* monoclinic F₆Ge₂Pb in No. 12: LDA V/N 15.5 Å³ per atom
* monoclinic ordered Mn₂Ga₀.₅Al₂.₅ in No. 12: r²SCAN V/N 15.1 Å³ per atom
* monoclinic FeNb₂O₆ (ferrous niobate) in No. 12: SevenNet-0 (machine-learned potential) V/N 13.0 Å³ per atom [lab value: FeNb2O6 (Pbcn): volume = 11.43 Å³/atom (diffraction)]
* AlB2-type HfB2 in P6/mmm: PBEsol V/N 9.7 Å³ per atom [lab value: volume = 9.90 Å³/atom (diffraction)]
* monoclinic GaSc₂Se₆Y₃ in No. 8: PBEsol V/N 22.1 Å³ per atom
* orthorhombic Nb₅PbTa₃ in No. 44: r²SCAN V/N 18.7 Å³ per atom
* hexagonal B₆LuMgSc in No. 187: PET-MAD-S 1.6 (machine-learned potential) V/N 10.3 Å³ per atom
* orthorhombic La₄NiPd₂Pt in No. 25: SOGGA V/N 23.5 Å³ per atom
* tetragonal AgAl₈Au₆CuLa₄ in No. 121: SevenNet-0 (machine-learned potential) V/N 20.8 Å³ per atom
* LaAu2 in Imma: r²SCAN V/N 24.2 Å³ per atom
* rhombohedral La₂Y₃ in No. 166: r²SCAN V/N 34.6 Å³ per atom
* rhombohedral CeN₂Sr in No. 166: r²SCAN V/N 17.1 Å³ per atom [lab value: volume = 17.00 Å³/atom (diffraction)]
* hexagonal AsFe₃P₂Ti₃ in No. 189: r²SCAN V/N 12.5 Å³ per atom
* tetragonal CoNi₂Pd₄Sb in No. 123: PET-OMat-S (machine-learned potential) V/N 14.3 Å³ per atom
* monoclinic HgO₇V₂Zn in No. 5: r²SCAN V/N 13.3 Å³ per atom
* TiTa2W2Mo4 in C2/m: PET-MAD-S 1.6 (machine-learned potential) V/N 16.3 Å³ per atom